DFT results

We ran DFT (r2SCAN) on dimolybdenum nitride (Pnnm) (NM calculation) and found that its volume is 12.2 Å³ per atom. In experiments on Mo2N (I41/amd), the volume is 11.76 Å³/atom (diffraction).

When PbNb2O6 (Pbcn) is calculated with hybrid DFT (HSE06), the electronic permittivity is 4.91, the lowest optical vibration at Γ is 40 cm⁻¹ and the highest vibration at Γ, with the longitudinal shift is 901 cm⁻¹.

We ran r²SCAN+rVV10 on AgCuZnGaS$_{4}$ (I$\bar{4}$) and found that its least plasma energy over polarisations is 2.11 eV, its ratio of the second-greatest to the greatest of the three principal plasma energies is 1, its share of sunlight that a flat surface absorbs is 73 %, its transmittance of daylight through a film 10 nm thick is 89 %, its plasmonic quality −ε1/ε2 at 1064 nm is 1.02 and its reflectance at 1064 nm is 51 %.

We ran r²SCAN+rVV10 on GeVO4F (P21/m) and found that its density is 4.01 g/cm³, its energy above competing phases is 70 meV/atom and its cohesive energy is 5.31 eV/atom.

When Cs$_{3}$AlCH$_{2}$Te$_{2}$ (Pbca) is calculated with DFT (r2SCAN), the net magnetic moment is 0.00 μB per atom.

When Zn$_{7}$InCrSn$_{3}$ON$_{11}$ (Pmn2$_{1}$) is calculated with DFT (r2SCAN), the net magnetic moment is 0.00 μB per atom.

When ZnBe$_{2}$Se$_{3}$ (R3m) is calculated with DD-RSH-CAM with spin-orbit coupling, the computed band gap is 3.62 eV.

We ran DFT (r2SCAN) on Mg$_{2}$GaTi$_{9}$N$_{12}$ (P$\bar{3}$m1) and found that its least plasma energy over polarisations is 5.09 eV, its ratio of the second-greatest to the greatest of the three principal plasma energies is 1, its share of sunlight that a flat surface absorbs is 45 %, its transmittance of daylight through a film 10 nm thick is 74 %, its plasmonic quality −ε1/ε2 at 633 nm is 0.22 and its reflectance at 633 nm is 27 %.

We ran r²SCAN+rVV10 on bismuth antimonide (R$\bar{3}$m) and found that its shear modulus is 20 GPa and its Young's modulus is 50 GPa.

When MnSnGeO$_{5}$ (Pnma) is calculated with r²SCAN+U, the net magnetic moment is 0.00 μB per atom.

When epsilon1-Cu3Ge (Pmmn) is calculated with DFT (r2SCAN), the formation energy is 0.01 eV per atom.

When Lu$_{3}$Cu$_{3}$Sb$_{4}$ (I$\bar{4}$3d) (temperature: 300) is calculated with Boltzmann equation in r²SCAN+rVV10, the mean lattice thermal conductivity at 300 K by the Boltzmann equation in r2SCAN is 2.04 W/(m K), the lattice thermal conductivity in its worst direction at 300 K by the Boltzmann equation in r2SCAN is 2.04 W/(m K), the ratio of the best direction's lattice thermal conductivity to the worst's at 300 K by the Boltzmann equation in r2SCAN is 1.00, the mean width of the phonons, as a share of their frequency, at 300 K by the Boltzmann equation in r2SCAN is 1.50 % and the share of the lattice thermal conductivity that is tunnelling between modes at 300 K by the Boltzmann equation in r2SCAN is 10.00 %.

When Gd$_{2}$Mn$_{2}$O$_{7}$ (Fd$\bar{3}$m) is calculated with DFT (r2SCAN), the density is 7.15 g/cm³, the energy above competing phases is -40 meV/atom and the cohesive energy is 6.00 eV/atom.

We ran DFT (r2SCAN) on Ti$_{4}$ZnC$_{3}$ (P6$_{3}$/mmc) and found that its volume is 12.0 Å³ per atom.

When Pt3Bi2S2 (I213) is calculated with DFT (r2SCAN), the shear modulus is 13 GPa and the Young's modulus is 36 GPa.

We ran DFT (r2SCAN) on Ca$_{5}$Ga$_{2}$Sb$_{6}$ (Pbam) and found that its net magnetic moment is 0.00 μB per atom.